When WSSe [P-6m2] is calculated with GFN1-xTB (tight binding), the volume is 17.9 A^3/atom. We ran rev-vdW-DF2 on AlB3N2P2 [P-6m2] and found that its theoretical VBM–CBM gap is 0.67 eV. As measured, Ti (P63/mmc) has a shear modulus of 44.8 GPa (polycrystal, 298 K). As measured, Ti (hcp, P63/mmc) has a Young's modulus of 117 GPa. We ran EAM (force field) on titanium [Fm-3m] and found that its Voigt–Reuss–Hill shear modulus is 34.03 GPa, its VRH-averaged elastic modulus E is 91.54 GPa, its C11 is 119.9 GPa, its C12 is 87.83 GPa and its C44 is 55.99 GPa. In experiments on NaMgF3 (neighborite), the refractive index is 1.364 (at 589 nm, single value for anisotropic crystal). In experiments on NaMgF3 (neighborite, Pnma), the size of the birefringence is 0.003 (at 589 nm). When NaMgF3 [Pm-3m] is calculated with GGA-PBE, the lowest optical-branch frequency at the BZ center (negative for an imaginary mode) is -49.18 cm^-1, the mean clamped-ion dielectric constant is 1.909, the directionally averaged long-wavelength refractive index is 1.382 and the birefringence (ne − no) is 0.000. We ran GFN1-xTB (tight binding) on willemite-II trisilicon tetranitride (+2.4% [111] uniaxial strain) and found that its total energy per atom referenced to zero strain is 5.941 meV/atom and its applied uniaxial stress (σ > 0 for tension) is 7.603 GPa. We ran MACE-MPA-0 (machine-learned potential) on InCu7O4 [C2/m] (biaxial ε∥ = -3%, (001) plane) and found that its lowest optical-branch frequency at the BZ center (negative for an imaginary mode) is 33.75 cm^-1. In experiments on FeSe (P4/nmm) at ambient pressure, the volume is 19.66 Å³/atom (295 K, diffraction). When ferrous selenide [Cmme] (under an applied pressure of 2 GPa) is calculated with LDA, the volume is 16.8 A^3/atom. We ran PBE+U on Li3FeAs2O8 [C2/c] and found that its lattice parameter a is 9.684 angstrom, its cell length b is 4.840 angstrom, its cell parameter along the c axis is 13.58 angstrom and its interaxial angle β in the conventional cell is 102.8 degrees.